DFT results

Q: What does DFT-LDA give for CsCl-type platinum manganese (remark: not the ground state)?
A: The mean Fermi velocity is 4.829 10⁵ m/s, the spin polarisation near the Fermi level is -35.02 %, the elastic constant C11 is 116.9 GPa, the elastic constant C12 is 242.2 GPa, the elastic constant C44 is 116.4 GPa and the largest spin moment on one atom is 3.657 μB.
Experiment gives MnPt (P4/mmm) an ordered moment of 4.3 μB (powder, for Mn, 295 K, neutron diffraction).

Q: What does GGA-PBE give for Ti2SeS [Imm2] (-0.75% biaxial strain in the (100) plane)?
A: The mean Fermi velocity is 2.207 10⁵ m/s, the energy relative to the unstrained cell is 1.545 meV/atom and the mean in-plane stress, positive in tension is -2.044 GPa.